Computed values

We ran PBE on monoclinic AgLaSTe in P2_1/c (biaxial ε∥ = +1.6%, (010) plane) and found that its V/N is 26.1 Å^3/atom. We ran PBEsol on orthorhombic Ge2O6TiZr in Pmm2 and found that its V/N is 13.1 Å^3/atom. We ran PBE on half-Heusler HfNiSn in F-43m and found that its V/N is 19.2 Å^3/atom. As measured, HfNiSn (F-43m) has a volume of 18.76 Å³/atom (diffraction). We ran PET-OMAD-S+D3(BJ) (machine-learned potential) on rhombohedral AsBrK2Li2 in R3m (pressure: 2 GPa) and found that its V/N is 27.4 Å^3/atom. When hexagonal Ge3N8Si3 in P-6 is calculated with PBEsol, the V/N is 11.4 Å^3/atom. We ran MACE-MPA-0 (machine-learned potential) on rhombohedral MnO3Ti in R3c (biaxial ε∥ = -1.5%, (0001) plane) and found that its V/N is 11.3 Å^3/atom. In the lab, unstrained MnO3Ti (R-3) shows a volume of 10.89 Å³/atom (diffraction). We ran PBEsol on orthorhombic NbRu3Si3Zr2 in Amm2 and found that its V/N is 15.2 Å^3/atom. We ran PBE on tetragonal Bi2ClO4Y in P4/mmm and found that its V/N is 17.2 Å^3/atom. When it is measured, the volume is 16.46 Å³/atom (diffraction). We ran MACE-MPA-0 (machine-learned potential) on Al2PAs in P-4m2 and found that its V/N is 21.9 Å^3/atom. We ran PET-OMat-S (machine-learned potential) on La2MnVO6 in R-3 and found that its V/N is 12.8 Å^3/atom. We ran LDA on orthorhombic N2TiV in Pmm2 (biaxial ε∥ = +1%, (010) plane) and found that its V/N is 8.9 Å^3/atom. We ran PET-OMAD-S (machine-learned potential) on Tl-2201 (Ba2CuO6Tl2) in I4/mmm and found that its V/N is 15.6 Å^3/atom. When Ba2CuO6Tl2 (Cmce) is measured, the volume is 15.87 Å³/atom (diffraction). We ran PBEsol on hexagonal AlCCrTi in P-6m2 (ordered P3m1 structure with 0% unlike-atom pairs) and found that its V/N is 12.1 Å^3/atom. We ran r2SCAN on Ni4B3 in Pnma (-3% biaxial strain in the (001) plane) and found that its V/N is 8.0 Å^3/atom. Measurements on unstrained Ni4B3 (Pnma) find a volume of 8.36 Å³/atom (diffraction). When monoclinic BRbSe3 in P2_1/c (biaxial ε∥ = +0.8%, (100) plane) is calculated with PET-OMAD-S (machine-learned potential), the V/N is 26.8 Å^3/atom. In experiments on unstrained BRbSe3 (P21/c), the volume is 26.77 Å³/atom (diffraction). When tetragonal CaO6SrTi2 in I-42m is calculated with MACE-MPA-0 (machine-learned potential), the V/N is 11.9 Å^3/atom.